PET-OMat-S (machine-learned potential) predicts that orthorhombic V-Ru-Pt-Au compound VRuPtAu (space group #47) has a lowest q = 0 optical phonon frequency ν_opt (minus sign if imaginary) of -60.26 cm^-1. PET-OMat-S (machine-learned potential) predicts that tetragonal V-Cr-Mn compound V4CrMn (space group #123) has a lowest q = 0 optical phonon frequency ν_opt (minus sign if imaginary) of 96.32 cm^-1. revM11 predicts that In2AlN3 (space group P3m1) (-1% uniaxial strain along [0001]) has a calculated Eg of 6.8 eV. hybrid DFT (HSE06) predicts that orthorhombic Ba2Ag2SO3 (space group #69) has a V/N of 19 A^3/atom. DFT-PBEsol gives Na2LiTaSSe3 (space group Cm) (remark: doubtful) a hole effective mass (harmonic mean over directions) of 3.153 m0. rVV10 predicts that monoclinic InBr2Cl (space group #5) has a calculated Eg of 2.1 eV. vdW-DF3-opt2 gives rhombohedral Hf3Te2Se (space group #155) a formation energy from the elements of -0.8 eV/atom. DFT (r2SCAN) gives tetragonal Ba2ZrS2Se2 (space group #139) a V/N of 29 A^3/atom. OFR2 gives rhombohedral In3GaPSb3 (space group #160) a density of states N(E) averaged over approximately EF ± 0.2 eV of 0.038 states/eV per atom. hybrid DFT (HSE06) gives Ga2NAs (space group P-4m2) a calculated minimum direct band gap of 0.636 eV. optB88-vdW gives rhombohedral Al4P3Sb (space group #160) a V/N of 23 A^3/atom. DFT-PBEsol predicts that trigonal Ta2CN (space group #156) (biaxial ε∥ = -3%, (0001) plane) has a density of states N(E) averaged over approximately EF ± 0.2 eV of 0.542 states/eV per atom, a mean Fermi velocity ⟨vF⟩ of 3.865 10⁵ m/s, an E_strain of 21.22 meV/atom and an avg. in-plane stress (+ = tension) of -9.472 GPa. DFT-PBEsol predicts that half-Heusler ZrRuTe has a c44 of 64.80 GPa, a Poisson's ratio νH in the Hill approximation of 0.312, a longitudinal wave speed cL in a polycrystal of 5.326 km/s, a polycrystalline transverse sound velocity of 2.782 km/s and a Debye temperature (elastic) of 339.2 K. r2SCAN+SOC gives Sc2Pd2AgAu (space group Amm2) a V/N of 18 A^3/atom. hybrid DFT (HSE06) predicts that monoclinic TiPtS2Se2 (space group #12) has a calculated minimum direct band gap of 0.811 eV. MS0 gives ThO2 (space group Fm-3m) (-2.25% uniaxial strain along [111], other dimensions held) an E_strain of 7.840 meV/atom and a uniaxial stress (+ tensile, − compressive) of -7.434 GPa. optPBE-vdW gives monoclinic Ba-Bi compound Ba2Bi3 (space group #12) a V/N of 40 A^3/atom. When Ba2Bi3 (Immm) is measured, the volume is 38.43 Å³/atom (293 K, diffraction). hybrid DFT (HSE06) gives Zr3In2Al (space group P4/mmm) a V/N of 21 A^3/atom. SevenNet-0 (machine-learned potential) predicts that NiCd (space group Pnma) has a V/N of 15 A^3/atom. Experiment gives NiCd (Fd-3m) a volume of 15.39 Å³/atom (diffraction). DFT (r2SCAN) predicts that trigonal SnSiGe2 (space group #156) (+3% [1-100] uniaxial strain) has a lowest q = 0 optical phonon frequency ν_opt (minus sign if imaginary) of 35.75 cm^-1. rVV10 gives Ge2S3Se (space group Pm) (remark: doubtful: the gap is so narrow that the bands may be crossed or inverted) a calculated minimum direct band gap of 0.172 eV. DFT (r2SCAN) predicts that orthorhombic barium yttrium copper sulfide (BaYCuS3) (space group #63) (+1.12% shear deformation between [001] and [010]) has a static k value of 14. DFT-PBEsol predicts that rhombohedral Sc2AsPO6 (space group #160) has a static k value of 10. DFT-PBEsol predicts that hexagonal Rh-Zn-Al compound RhZn2Al6 (space group #189) (remark: without LO-TO splitting) has a maximum zone-center phonon frequency (no LO-TO splitting) of 315 cm^-1.